Task: estimate the DFT (PBE) result for FTi (Fm-3m) (under 10 GPa) (remark: doubtful: it includes the strain energy of another functional's geometry).
Answer: enthalpy relative to the P42/mmc phase 450.3 meV atom⁻¹

Q: What does PBE+U give for O8SiSn2Ti (P3m1) (remark: doubtful)?
A: The hole effective mass mh* harmonically averaged over directions is 3.045 m0.

Q: What does DFT (PBEsol) give for O5Sb2 (P21/c) (-1.6% isotropic strain within the (100) plane) (remark: doubtful: this method may have relaxed the cell to another structure than the given one)?
A: The CBM effective mass is 0.20 m0.

Q: What does DFT (r2SCAN) give for Ru3Ta (Pm-3m)?
A: The N(E) within ~0.2 eV of EF is 1.062 states/eV per atom, the ⟨vF⟩ is 5.052 10⁵ m/s, the Voigt–Reuss–Hill shear modulus is 135.1 GPa, the Hill-averaged Young's modulus is 351.1 GPa, the elastic stiffness constant C11 is 408.9 GPa and the elastic stiffness constant C12 is 234.3 GPa.

Q: What does DFT (r2SCAN) give for Co2Ge8NiPt (C2/m) (+1.6% isotropic strain within the (001) plane)?
A: The N(E) within ~0.4 eV of EF is 0.303 states/eV per atom, the E_strain is 4.080 meV atom⁻¹ and the mean in-plane normal stress in the tension-positive convention is 2.651 GPa.

Q: What does PBE+D4 give for AlN (Fm-3m) (+0.8% biaxial strain in the (111) plane)?
A: The E_strain is 2.381 meV atom⁻¹ and the mean in-plane normal stress in the tension-positive convention is 5.670 GPa.

Q: What does DFT (PBE) give for a nanosheet of Br2Cd (constrained to the CdCl2 lattice)?
A: The ionization potential (IP) is 7.06 eV.

Q: What does PBE+D3(BJ) give for AlAsInP (Pmm2) (under 1 GPa)?
A: The atomic volume is 23.7 Å³ per atom.

Q: What does DFT (LDA) give for AsClTa (P-6m2) (ordering with P-6m2 symmetry, 0% of pairs unlike)?
A: The N(E) within ~0.4 eV of EF is 0.499 states/eV per atom.

Task: estimate the DFT (r2SCAN) result for GaGeHSr (P3m1) (-2% isotropic strain within the (10-10) plane).
Answer: E_strain 6.408 meV atom⁻¹ and mean in-plane normal stress in the tension-positive convention -2.468 GPa

Task: estimate the DFT (r2SCAN) result for O5SnW (Pm) (-0.8% isotropic strain within the (001) plane) (remark: doubtful).
Answer: hole effective mass mh* harmonically averaged over directions 2.076 m0

Task: estimate the DFT (PBE) result for Al2SSe (Pmn21) (uniaxial [001] strain of +1%).
Answer: atomic volume 25.5 Å³ per atom

Task: estimate the PET-OMAD-S (machine-learned potential) result for Hf2O8TiZr (P-42m) (uniaxial [100] strain of +1.5%).
Answer: atomic volume 10.7 Å³ per atom

Q: What does DFT (PBE) give for a sheet of Ge2MoCrSe6 (remark: not the ground state)?
A: The maximum site-projected spin moment is 3.053 μB.

Task: estimate the DFT (LDA) result for Cl7ISr4 (Pm).
Answer: CBM effective mass 0.56 m0

Q: What does HSEsol give for AlCoLa2O6 (P4/mmm)?
A: The magnetic moment per atom is 0.00 μB per atom.

Q: What does DFT (r2SCAN) give for D022 Al3Ta (I4/mmm) (uniaxial [110] strain of +2%)?
A: The N(E) within ~0.2 eV of EF is 0.136 states/eV per atom, the E_strain is 5.888 meV atom⁻¹ and the applied uniaxial stress (σ > 0 for tension) is 5.860 GPa.

Q: What does revTPSS give for C3Hf2Zr (P2/m)?
A: The calculated Eg is 0.00 eV.

Task: estimate the MACE-MPA-0+D3(BJ) (machine-learned potential) result for Na2NbO6Ta (P4/mmm) (remark: without LO-TO splitting).
Answer: ω_max(Γ) 905 cm⁻¹

Q: What does HSE06@PBE give for Ba2H8PbSn (P4mm)?
A: The calculated Eg is 0.59 eV.

Task: estimate the DFT (r2SCAN) result for B4Hf3Ti (Cmmm) (under 3 GPa).
Answer: N(E) within ~0.2 eV of EF 0.489 states/eV per atom

Q: What does rev-vdW-DF2 give for Mo5Se6Te4 (P3m1)?
A: The ρ_calc is 7.260 g cm⁻³, the average nearest-neighbor distance is 2.621 Å, the a-axis lattice constant is 3.377 Å, the lattice constant c is 33.90 Å and the mean Mo-site bond distance (CN = 6) is 2.635 Å.

Q: What does HSE06@PBE give for AlBN2 (P3m1) (-3.6% biaxial strain in the (0001) plane)?
A: The calculated lowest direct bandgap is 6.445 eV.

Q: What does GLLB-SC give for ZrSnGeSi3N8 (R3m)?
A: The CBM effective mass is 0.22 m0.

Task: estimate the MACE-MPA-0 (machine-learned potential) result for Pt2NiCu3 (P-3m1) (-1% biaxial strain in the (0001) plane).
Answer: atomic volume 13.2 Å³ per atom

Task: estimate the DFT (r2SCAN) result for hexagonal close-packed Pd (-2% isotropic strain within the (10-10) plane) (remark: without LO-TO splitting).
Answer: ω_max(Γ) 224 cm⁻¹

Q: What does DFT (LDA) give for BaFeO3 (Pm-3m) (shear strain of +0.75% between the [001] and [110] directions)?
A: The magnetic moment per atom is 0.69 μB per atom.
As measured, unstrained BaFeO3 (cubic perovskite, Pm-3m) has a saturation moment per atom of 0.7 μB (powder, in a saturating field, magnetisation).

Q: What does DFT (PBEsol) give for ScInN2 (C2/m)?
A: The lowest ω_opt(Γ) (< 0 if imaginary) is 115.1 cm⁻¹.

Task: estimate the PET-OMAD-S (machine-learned potential) result for HfSnSe4 (Imma).
Answer: atomic volume 25.6 Å³ per atom

Q: What does MACE-MPA-0 (machine-learned potential) give for Ge3PbSi2 (C222)?
A: The Voigt–Reuss–Hill shear modulus is 23.10 GPa, the Hill-averaged Young's modulus is 60.61 GPa, the highest phonon frequency at q = 0 for the cell used in the calculation is 294.9 cm⁻¹ and the energy per atom referenced to the I-4m2 atomic arrangement is 12.78 meV atom⁻¹.

Q: What does SevenNet-0 (machine-learned potential) give for CdMg2Te4Zn (P3m1) (ordering with P3m1 symmetry, 30% of pairs unlike)?
A: The atomic volume is 33.7 Å³ per atom.

Task: estimate the GFN1-xTB (tight binding) result for SnSi3 (Pmma) (+3% uniaxial strain along [010]).
Answer: atomic volume 24.6 Å³ per atom